N2TaTi [P-3m1, No. 164] was studied in DFT (r2SCAN), where its bulk resistivity × MFP, basal plane equals 8.066 10⁻¹⁶ Ω m² and its ρλ figure of merit for c-axis transport equals 15.17 10⁻¹⁶ Ω m². fluorite-type SrCl2 [Fm-3m] was studied in DFT-PBEsol, where its VRH Poisson's ratio equals 0.328, its longitudinal sound speed in the polycrystalline material equals 4.271 km s⁻¹, its polycrystalline transverse sound velocity equals 2.163 km s⁻¹ and its elastic Debye temperature θD equals 239.0 K. Experimentally, SrCl2 (Fm-3m) has a Poisson's ratio of 0.328 (fluorite, 300 K, Hill average from single-crystal constants, resonance), a longitudinal speed of sound of 4.152 km/s (fluorite, 300 K, isotropic Hill average from single-crystal constants, pulse ultrasonic elastic constants), a transverse speed of sound of 2.116 km/s (fluorite) and a Debye temperature of 235.7 K (fluorite, single crystal, 300 K, from elastic constants, isotropic Hill average from single-crystal elastic constants, ultrasonic pulse). Within DFT (LDA), PbFCl-type FISr is found to have an atomic volume of 24 A^3/atom. Heusler InNi2Zr was studied in DFT-PBEsol, where its atomic volume equals 15 A^3/atom. AsBGaN [P-6m2, No. 187] ((0001) biaxial strain, ε∥ = +1%, ε⊥ = 0) was studied in PET-OMAD-S+D3(BJ) (machine-learned potential), where its elastic strain energy equals 4.804 meV atom⁻¹ and its half-trace of the in-plane stress tensor (compression negative) equals 4.962 GPa. InAlO3 [R3m] was studied in PW91, where its arithmetic mean of the Voigt and Reuss shear moduli equals 85.92 GPa, its E_VRH equals 221.8 GPa, its second-order elastic constant C11 equals 277.6 GPa, its second-order elastic constant C12 equals 133.8 GPa and its second-order elastic constant C13 equals 116.5 GPa. HfTiC [R3m] was studied in WC, where its N(E) within ~0.2 eV of EF equals 0.603 states/eV per atom and its avg. Fermi velocity vF equals 3.160 10⁵ m/s. matlockite ClFPb was studied in DFT (r2SCAN) (remark: doubtful), where its directional harmonic mean hole mass ⟨1/mh*⟩⁻¹ equals 1.492 m₀. Within DFT-PBE, AgIn2Ni3 [P-6m2, No. 187] is found to have a N(E) within ~0.2 eV of EF of 0.573 states/eV per atom. FH3K4 [Pm-3m, No. 221] was studied in PET-OMAD-S (machine-learned potential), where its bulk elastic modulus equals 16 GPa. Within DFT-PBEsol, omega-phase titanium is found to have an atomic volume of 16 A^3/atom. In experiments on Ti (P63/mmc), the volume is 17.64 Å³/atom (diffraction). AsKSn [P6_3mc, No. 186] was studied in PET-OMAD-S+D3(BJ) (machine-learned potential) (remark: without LO-TO splitting), where its maximum zone-center phonon frequency (no LO-TO splitting) equals 221 cm^-1. Al3N2P [P3m1, No. 156] was studied in DFT (r2SCAN), where its N(E) within ~0.2 eV of EF equals 0.083 states/eV per atom, its arithmetic mean of the Voigt and Reuss shear moduli equals 74.06 GPa, its E_VRH equals 188.5 GPa, its second-order elastic constant C11 equals 235.2 GPa, its second-order elastic constant C12 equals 68.40 GPa and its second-order elastic constant C13 equals 78.38 GPa. cubic FeSbV (pressurized to 4 GPa) was studied in BLYP, where its atomic volume equals 16 A^3/atom. Within DFT (LDA), GaRh3Y [Pm-3m, No. 221] is found to have a N(E) within ~0.2 eV of EF of 0.958 states/eV per atom. Within DFT-PBEsol, YLuNi2Sb2 [P-4m2] is found to have an atomic volume of 20 A^3/atom. Within PET-OMat-S (machine-learned potential), RuCuAl2 [P4/mmm] is found to have a lowest optical phonon frequency at Γ (imaginary shown as negative) of 140.9 cm^-1. AlTaTiW [F-43m, No. 216] was studied in PET-OMAD-S (machine-learned potential), where its bulk elastic modulus equals 167 GPa. Within PBE0@PBE, diamond cubic elemental silicon [Fd-3m, No. 227] (pressurized to 4 GPa) is found to have a calculated bandgap energy of 1.7 eV. In the lab, Si (diamond structure, Fd-3m) at ambient pressure shows a band gap of 1.12 eV. Ge2RuW [Fm-3m, No. 225] was studied in DFT (r2SCAN), where its atomic volume equals 14 A^3/atom. wurtzite cadmium(II) sulfide [P6_3mc, No. 186] was studied in HSE06@PBE, where its calculated bandgap energy equals 2.1 eV. As measured, it has a band gap of 2.4 eV (bulk). Within DFT (LDA), gold [Fm-3m, No. 225] is found to have a bulk elastic modulus of 194 GPa. Experimentally, it has a bulk modulus of 173 GPa (fcc). Within DFT-PBEsol, Mo2NbW [Fm-3m, No. 225] is found to have an arithmetic mean of the Voigt and Reuss shear moduli of 119.1 GPa, an E_VRH of 311.1 GPa, a second-order elastic constant C11 of 477.7 GPa, a second-order elastic constant C12 of 162.0 GPa, a second-order elastic constant C44 of 98.54 GPa and a direction-averaged Drude plasma frequency of 7.724 eV. face-centered cubic elemental silver was studied in DFT (r2SCAN), where its atomic volume equals 17 A^3/atom. Measurements on it find a volume of 17.05 Å³/atom (293 K, diffraction). Within PBE+D3(BJ), sinoite (disilicon dinitride oxide) is found to have a directional harmonic mean hole mass ⟨1/mh*⟩⁻¹ of 2.123 m₀. AlGaO3 [R3m, No. 160] was studied in PET-OMat-S+D3(BJ) (machine-learned potential), where its lattice thermal conductivity (κxx + κyy + κzz)/3 at 300 K equals 8.310 W/(m·K), its lattice thermal conductivity perpendicular to the c axis at 300 K equals 10.49 W/(m·K), its lattice thermal conductivity κL along c at 300 K equals 3.951 W/(m·K) and its mean κ_lat of the monoisotopic crystal at T = 300 K equals 8.342 W/(m·K). N2ScY [P3m1, No. 156] was studied in MACE-MPA-0 (machine-learned potential) (remark: doubtful), where its arithmetic mean of the Voigt and Reuss shear moduli equals 54.09 GPa, its E_VRH equals 143.1 GPa, its VRH Poisson's ratio equals 0.323, its longitudinal sound speed in the polycrystalline material equals 6.887 km s⁻¹, its polycrystalline transverse sound velocity equals 3.525 km s⁻¹ and its elastic Debye temperature θD equals 472.1 K. rock-salt calcium monoselenide ((001)-plane biaxial strain: +2%) was studied in HSE06@PBE, where its calculated bandgap energy equals 3.1 eV. In experiments on unstrained CaSe (NaCl structure, Fm-3m), the band gap is 3.85 eV (2 K, indirect, X-Gamma). Within DFT-PBE, Mo [Im-3m] (+3% shear strain between [001] and [110]) is found to have a N(E) within ~0.2 eV of EF of 0.633 states/eV per atom, an avg. Fermi velocity vF of 7.743 10⁵ m/s, a direction-averaged Drude plasma frequency of 8.513 eV, a directionally averaged resistivity–mean free path product of 6.119 10⁻¹⁶ Ω m² and a shearing stress (τ) of 3.232 GPa. Experiment gives Mo (Im-3m) a product of resistivity and mean free path of 7.7 10⁻¹⁶ Ω m² (film, 295 K, by Fuchs' model, Fuchs-Sondheimer fit of resistivity against thickness). Experiment gives unstrained Mo (Im-3m) a plasma energy of 7.2 eV (295 K, Drude fit). Al2AsP [P-4m2] (4 + 4 superlattice) was studied in PET-OMAD-S (machine-learned potential), where its atomic volume equals 22 A^3/atom. L10 PdAu [P4/mmm] was studied in PET-OMAD-S (machine-learned potential), where its polycrystalline transverse sound velocity equals 1.507 km s⁻¹ and its elastic Debye temperature θD equals 203.0 K. zinc-blende AlAs [F-43m] (-2% uniaxial strain along [111]) was studied in DFT-PBEsol, where its unit-cell edge length a equals 5.661 Å, its crystal density equals 3.733 g/cm³, its mean nearest-neighbor separation equals 2.437 Å, its minimum first-shell distance around Al equals 2.437 Å, its longest Al–neighbour distance in the first coordination sphere equals 2.456 Å and its average lateral strain equals 0.444 %. Experiment gives unstrained AlAs (cubic, F-43m) a = 5.66 Å (single crystal, 300 K). Experiment gives unstrained AlAs (zincblende, F-43m) a density of 3.76 g/cm³ (calculated from lattice parameter).